Task: estimate the TPSS result for intermetallic Ir$_3$Pd$_5$ [P4/mmm].
Answer: mean density of states in a window of roughly ±0.2 eV centred on E$_F$ 1.580 states/eV per atom

Task: estimate the r2SCAN result for Cd$_3$ZnSSe$_3$ [P3m1] (+1.5% strain applied along the [1-100] axis).
Answer: calculated band-gap energy 1.02 eV

Task: estimate the HSE06 result for Ca$_2$Ga$_6$SiGe [Amm2].
Answer: calculated band-gap energy 0.00 eV

In the lab, unstrained Sr3Ti2O7 (I4/mmm) shows a band gap of 3.44 eV (powder, 295 K, diffuse reflectance).
Q: What does PBEsol give for n = 2 Ruddlesden–Popper Sr$_3$Ti$_2$O$_7$ (biaxially strained by +1.5% in the (100) plane)?
A: The calculated band-gap energy is 1.89 eV.